DFT results

With DFT-PBEsol, we obtain for the point defect $\mathrm{Cd_{Ag}}$ in monoclinic AgCsS$_3$Te (space group P2$_1$/c, No. 14) (on 1 of 4 sublattice sites) a highest spin moment of any atom of 0.068 μB. Calculations on rhombohedral BaFe$_2$O$_8$P$_2$ (space group R-3, No. 148) with DFT-r2SCAN yield a highest spin moment of any atom of 3.591 μB. Measurements on BaFe2O8P2 (R-3) find an ordered moment of 5 μB (for Fe, powder neutron diffraction). With r²SCAN+rVV10, we obtain for monoclinic MnO$_4$Ti (space group P2$_1$/c, No. 14) a highest spin moment of any atom of 2.545 μB. With HISS, we obtain for the Ir2BiO6(11-20) surface (space group P-31m) (10.6 Å thick film) (remark: not the ground state) a highest spin moment of any atom of 0.927 μB. Calculations on the (10-10) surface of trigonal Br$_6$CrCs$_2$Li (space group P-3m1, No. 164) (12.9 Å thick film) with DFT-r2SCAN yield a highest spin moment of any atom of 3.035 μB. Calculations on L21 Co$_2$FeGe with rMS-RPBEl yield a highest spin moment of any atom of 3.035 μB. With DFT-r2SCAN, we obtain for the point defect $\mathrm{V_{As}}^{0}$ (site 1 of 3) in monoclinic Al$_5$As$_3$GaP$_3$ (space group Pm, No. 6) (cell size N$_{atoms}$ = 24) a highest spin moment of any atom of 0.079 μB. Calculations on ScInCrF6 (space group C2) with r²SCAN+rVV10 yield a highest spin moment of any atom of 3.310 μB.